Calculated properties

ordered In0.6Ga0.2Al0.2N (R3m, no. 160), biaxially strained by +3% in the (10-10) plane, cell otherwise fixed by DFT (r2SCAN) => theoretical min. direct gap 0.249 eV
SrHg3F8 (Pm-3m, no. 221) by DFT (PBEsol) => average ε∞ 3.328, mean long-wavelength refractive index 1.824, optical anisotropy Δn (ne − no) 0.000
B4AsP3 (P-43m, no. 215) by hybrid DFT (HSE06) => theoretical VBM–CBM gap 1.92 eV
ZrRuRh2B (P4/mmm) by DFT (PBEsol) => basal-plane ρλ 15.96 10⁻¹⁶ Ω m², product of resistivity and electron mean free path along the c direction 9.194 10⁻¹⁶ Ω m², polycrystalline Poisson's ratio ν (Hill average) 0.286, polycrystalline P-wave velocity 6.427 km s⁻¹, polycrystalline transverse sound velocity 3.521 km s⁻¹, Debye temperature ΘD from the average sound velocity 489.4 K
ordered Mg0.5Zn0.5Se (Pmn21, no. 31), using the MgCdSe2 cell parameters by DFT (PBEsol) (remark: without LO-TO splitting) => ω_max(Γ) 249 cm-1
ordered Mg0.4Zn0.6Se (R3m, no. 160) by DFT (PBEsol) => single-crystal elastic constant C33 103.3 GPa, single-crystal elastic constant C44 16.05 GPa, polycrystalline Poisson's ratio ν (Hill average) 0.336, polycrystalline P-wave velocity 4.354 km s⁻¹, polycrystalline transverse sound velocity 2.165 km s⁻¹, Debye temperature ΘD from the average sound velocity 251.4 K
BaSnO2 (Pmmn, no. 59) by DFT (r2SCAN) => formation enthalpy -2.13 eV atom⁻¹
stibnite Sb2S3 (Pnma) by r2SCAN+D3(BJ) => lattice constant a 11.46 Å, cell parameter along the b axis 3.837 Å, c-axis length 11.20 Å, density 4.584 g cm⁻³, average nearest-neighbour interatomic distance 2.502 Å, shortest bond length from Sb to its first coordination sphere 2.463 Å; vs experiment: a = 11.284, b = 3.822, c = 11.203 Å (diffraction, on the paper's own axes), density = 4.6 g/cm³ (orthorhombic)
CdHg5Te6 (P31m) by Stillinger-Weber (force field) => atomic volume 33.7 Å³/atom
1T-TiS2 (P-3m1), +2% uniaxial strain along [11-20] by rVV10 => mean density of states in a window of roughly ±0.2 eV centred on EF 0.145 states/eV per atom, E(ε) − E(0) 2.923 meV/atom, stress along the uniaxial loading direction (positive for tension) 2.437 GPa
Zr2VC2N (I4/mmm, no. 139) by MACE-MPA-0 (machine-learned potential) => lowest zone-center optical phonon frequency (negative if imaginary) -198.1 cm-1
delafossite PdCoO2 (R-3m, no. 166), +2.4% equibiaxial strain in (0001) by hybrid DFT (HSE06) => theoretical VBM–CBM gap 0.00 eV; vs experiment: unstrained PdCoO2 (delafossite, R-3m): band gap = 0 eV (metallic, no gap)